When MnTi2PbO6 (R3) is calculated with DFT (r2SCAN) (remark: doubtful), the reciprocal of the direction-averaged inverse hole effective mass is 3.903 m_0.
We ran PW91 on Mg3PSb (P3m1) (at 2 GPa) and found that its calculated band gap is 0.69 eV.
When a sheet of ScGe2SbS5 is calculated with DFT (PBEsol) (remark: doubtful), the electron affinity is 5.59 eV.
When cubic ScPb2TaO6 is calculated with DFT-LDA, the V/N is 13.0 Å^3/atom.
When hexagonal BN (under biaxial strain of +1.5% in the (0001) plane, other dimensions fixed) is calculated with GW (G0W0@PBE), the calculated Eg^dir is 4.767 eV. When BN (hexagonal (layered), P63/mmc) is measured, the smallest direct gap is 6.42 eV (film, 300 K, photocurrent excitation spectroscopy).
When Mn4SeTe3 (P4mm) is calculated with DFT (PBE), the maximum local spin moment is 3.549 Bohr magnetons.
We ran rev-vdW-DF2 on SnSiWO6 (R3) and found that its volumetric mass density is 6.012 g cm⁻³, its average nearest-neighbor distance ⟨dNN⟩ is 1.853 Å, its cell parameter a is 5.444 Å, its unit cell dimension c is 13.78 Å and its avg. NN distance at the W site (6 neighbors) is 1.953 Å.
We ran DFT (PBEsol) on MgCoO2 (R-3m) (external pressure of 8 GPa) and found that its ΔV/V0 is -3.896 %.
We ran hybrid DFT (HSE06) on zinc-blende CdTe (F-43m) and found that its calculated Eg^dir is 1.409 eV. In experiments on it, the band gap is 1.5 eV (sphalerite, at Γ).
When Na3YBr6 (Fm-3m) is calculated with DFT (r2SCAN) (remark: doubtful), the reciprocal of the direction-averaged inverse hole effective mass is 1.395 m_0.
We ran DFT-LDA on LiZnSb (P63mc) and found that its V/N is 18.9 Å^3/atom.
We ran DFT (PBEsol) on InGa2As2Bi (P3m1) and found that its volumetric mass density is 6.187 g cm⁻³, its average nearest-neighbor distance ⟨dNN⟩ is 2.519 Å, its cell parameter a is 4.260 Å, its unit cell dimension c is 10.47 Å and its avg. NN distance at the As site (4 neighbors) is 2.558 Å.
We ran PET-OMat-S (machine-learned potential) on MgZnO2 (R-3m) (uniaxially strained by +3% along [11-20]) and found that its E_strain is 5.592 meV per atom and its uniaxial stress (+ tensile, − compressive) is 5.922 GPa.
We ran DFT (PBEsol) on ScCoO3 perovskite (external pressure of 3 GPa) and found that its V/N is 9.0 Å^3/atom.
We ran DFT (PBEsol) on cubic perovskite PbSnO3 and found that its calculated band gap is 1.40 eV. Measurements on PbSnO3 (Fd-3m) find a band gap of 2.8 eV (powder, UV-vis diffuse reflectance).
We ran DFT (PBEsol) on Pb2MgS2Se (P3m1) (remark: without LO-TO splitting) and found that its highest phonon wavenumber at q = 0 (without LO–TO splitting) is 269 cm-1.
When Mg3Zn5O8 (Pm) (Pm ordering, 42% unlike pairs) is calculated with DFT (PBEsol), the cell parameter a is 7.639 Å, the b lattice parameter is 3.262 Å, the unit cell dimension c is 7.640 Å, the volumetric mass density is 4.620 g cm⁻³, the average nearest-neighbor distance ⟨dNN⟩ is 1.969 Å and the angle between the a and c axes of the conventional cell is 94.74 degrees.
When Mo2N (R-3m) (+1.5% uniaxial strain along [0001], other dimensions held) is calculated with DFT-LDA, the calculated band gap is 0.00 eV. As measured, unstrained Mo2N (phase not stated) has a band gap of 0 eV (a metal, no gap).
We ran PET-MAD-S 1.6 (machine-learned potential) on Ge2ZrSnO6 (R3m) and found that its V/N is 14.0 Å^3/atom.
We ran DFT (r2SCAN) on FeB-type ZrSi (under biaxial strain of -1.5% in the (001) plane) and found that its electronic DOS in a window of about ±0.2 eV centered on the Fermi energy is 0.261 states/eV per atom, its E_strain is 8.254 meV per atom and its direction-averaged in-plane stress σip (positive for tension) is -5.147 GPa.
We ran DFT (PBE) on Ti4AlN5 (R-3m) and found that its electronic DOS in a window of about ±0.2 eV centered on the Fermi energy is 0.322 states/eV per atom.
When hcp Ru (under biaxial strain of +1% in the (0001) plane, other dimensions fixed) is calculated with DFT (r2SCAN), the electronic DOS in a window of about ±0.2 eV centered on the Fermi energy is 0.749 states/eV per atom and the average Fermi velocity is 7.110 10⁵ m/s.
When Ta2WTiO8 (Pm) is calculated with MACE-MPA-0 (machine-learned potential) (remark: doubtful: it relaxed to a cell whose proportions differ from the given one's by over 8%), the lowest Γ-point phonon frequency excluding acoustic modes (imaginary reported as negative) is 57.28 cm-1.
We ran hybrid DFT (HSE06) on CuAu-I AlGaAs2 (under biaxial strain of +3% in the (110) plane, other dimensions fixed) and found that its calculated band gap is 1.17 eV.